First-principles data

Within LDA, ordered Ge₀.₈₇₅Si₀.₁₂₅ (space group P3m1) is found to have a calculated highest occupied to lowest unoccupied eigenvalue gap of 0.058 eV and a calculated largest energy gap near the Fermi level of 0.235 eV. Within LDA, the (110) surface of Pb2SSe (space group P4mm) (12.3 Å film) (remark: doubtful: it includes the strain energy of another functional's geometry) is found to have a surface energy per unit area of 0.38 J m⁻². Within revPBE, a (001)-oriented slab of Sc₂InN₃ (approximately 10 Å thick, {110} in cubic notation, with aluminum replacing the outermost scandium) is found to have an electron affinity χ of 4.54 eV. A neutral La vacancy in LaPt4In (space group I-4m2) (under +1% of biaxial strain in the (001) plane, 24-atom cell) was studied in PBE (remark: doubtful: the average over energy may be far from the value at the Fermi level itself, and can even change the other way), where its electronic density of states near the Fermi level (within about 0.4 eV) equals 0.428 states/eV per atom. Sr substituting for Rb in RbO3Cl (space group R3m) (25% Sr) was studied in LDA, where its net μ_spin per cell equals 0.994 μ_B and its maximum atom-resolved spin moment equals 0.157 μ_B. The (010) surface of InGaAsP (space group Pmc21) (14.3 Å film) was studied in HSE06@PBE, where its calculated Eg^dir equals 1.304 eV. Cr-site Rh (RhCr) in AuCr₂GaO₄ (space group C2/m) (ε_biaxial = -1%, strain plane (001) in the ordered-cell basis, Rh doping level 25%) was studied in PBE (remark: not the ground state), where its electronic density of states near the Fermi level (within about 0.4 eV) equals 0.185 states/eV per atom, its near-EF spin polarization equals 21.58 %, its net μ_spin per cell equals 8.76 μ_B and its maximum atom-resolved spin moment equals 2.751 μ_B. Within rSCAN, MnAsO₃ (space group R3m) is found to have a calculated band gap Eg of 0.00 eV. A (0 0 1)-oriented surface of rock-salt YbS (space group Fm-3m) (14.1 Å slab) was studied in r2SCAN, where its film thickness (nucleus to nucleus) equals 11.23 Å. Within PBEsol, a (10-10)-oriented surface of PtAu (space group R-3m) (6.5 Å slab) is found to have a surface energy per unit area of 1.57 J m⁻². Within LDA, a (11-20)-oriented surface of wurtzite CdO (3.6 Å slab) (remark: doubtful: it includes the strain energy of another functional's geometry) is found to have a surface energy per unit area of 0.88 J m⁻². Experiment gives CdO (Fm-3m) a mean surface energy of 0.5 J/m² (rough surface enthalpy from heat of dissolution of powder, heat of solution calorimetry). A 2D sheet of MoSSe (space group P6₃mc) (4 ML) was studied in r2SCAN+rVV10 (remark: doubtful: so small a gap may close between the k-points), where its calculated band gap Eg equals 0.03 eV. Experimentally, MoSSe (Janus 1H monolayer, P3m1) has an optical gap of 1.75 eV (monolayer, 77 K, photoluminescence). A (1 0 0)-oriented surface of LaLuS₃ (space group P2₁/m) (20.6 Å slab) was studied in PBE+D3(BJ), where its electron affinity χ equals 3.54 eV. Within r2SCAN, a (1 1 1)-oriented surface of K (space group Im-3m) (21.4 Å slab) is found to have a calculated band gap Eg of 0.00 eV. Experimentally, bulk K (Im-3m) has a band gap of 0 eV (a metal, no gap). A (1 0 0)-oriented surface of RbMnTe₂ (space group I-4m2) (8.6 Å slab) was studied in PBEsol, where its electron work function equals 4.02 eV. The (11-20) surface of Ga5P3As2 (space group R3m) (3.9 Å film) was studied in revTPSS, where its IP equals 5.42 eV. A (1 0 0)-oriented surface of TiCuAl₂ (space group Pmn2₁) (8.2 Å slab) was studied in PBEsol, where its electron work function equals 4.38 eV. MoRuN₂ (space group P6₃/mmc) was studied in PET-OMAD-S (machine-learned potential), where its average volume per atom equals 9.7 Å^3/atom. Within PW91, a (1 0 0)-oriented surface of θ-Al₂O₃ (space group C2/m) (17.4 Å slab) is found to have a surface energy per unit area of 0.85 J m⁻². Measurements on Al2O3 (phase not stated) find a mean surface energy of 0.905 J/m² (polycrystal). The (110) surface of zinc-blende CdS (space group F-43m) (18.8 Å film) was studied in SCAN, where its calculated Eg^dir equals 1.645 eV. Experiment gives bulk CdS (sphalerite, F-43m) a band gap of 2.42 eV (298 K). Within r2SCAN, Ca substituting for Y in YH3O3 (space group P63) (1 in 4) (remark: doubtful: the moment doesn't fit the electron count, so bands are partly filled on this k-mesh) is found to have a net μ_spin per cell of 0.721 μ_B and a maximum atom-resolved spin moment of 0.061 μ_B. A (1 0 0)-oriented surface of CoAgAl (space group I4mm) (4.4 Å slab) was studied in PBE, where its mean nearest-neighbour (NN) spacing equals 2.478 Å, its film thickness (nucleus to nucleus) equals 3.696 Å and its minimum distance between any two atoms equals 2.213 Å. Within PBE, a (11-20)-oriented surface of MoP (space group P-6m2) (6.4 Å slab) is found to have an electron work function of 4.43 eV. Fe₂Co₂PtNi (space group P4/mmm) was studied in PBEsol, where its total magnetic moment per atom equals 1.71 μB/atom. Within LDA, a (1 1 0)-oriented surface of SiO₂ (space group C222₁) (4.3 Å slab) is found to have a surface energy per unit area of 0.68 J m⁻². Experimentally, SiO2 (phase not stated) has a mean surface energy of 0.287 J/m². Within PBE+D3(BJ), Br on a lattice site (BrTe) in trigonal Te ((0001)-oriented, in-plane biaxial strain of +1%, 1 of 27 sites doped) (remark: doubtful: the k-mesh, or the interpolation on it, may be too coarse) is found to have a cell parameter along the c axis of 6.050 Å, a doped-site bond distance d_avg, averaged over the 2 nearest neighbours of 3.150 Å and a relative change in volume per atom of 0.667 %. ordered Sn₀.₂₅Si₀.₇₅O₂ (space group P2) was studied in PBE, where its calculated band gap Eg equals 3.91 eV. Within PBE+D3, a (0001)-oriented surface of InGaO₃ (space group R-3) (14.1 Å slab) is found to have a calculated Eg^dir of 1.743 eV. Experiment gives bulk InGaO3 (β-Ga2O3 type, C2/m) a band gap of 3.3 eV (approximate). A neutral vacant Al site (VAl) (next to 6 Al, 4 Ir and 4 Ni) in IrPtNiAl₃ (space group P4mm) (calculated in a cell of 24 atoms) was studied in PBEsol, where its electronic density of states near the Fermi level (within about 0.4 eV) equals 0.385 states/eV per atom. Within PBEsol, the (001) surface of MoAlB MAB phase (space group Cmcm) (7.7 Å film) is found to have a mean nearest-neighbour (NN) spacing of 2.141 Å, a film thickness (nucleus to nucleus) of 6.422 Å and a minimum distance between any two atoms of 1.744 Å. Within r2SCAN, Li2TaVO6 (space group R3) (remark: doubtful: it includes the strain energy of another functional's geometry) is found to have a formation energy of -2.66 eV/atom. Within PBE, the (010) surface of Sn2Ge4Se3Te3 (space group Cm) (12.5 Å film) is found to have an electron affinity χ of 4.04 eV.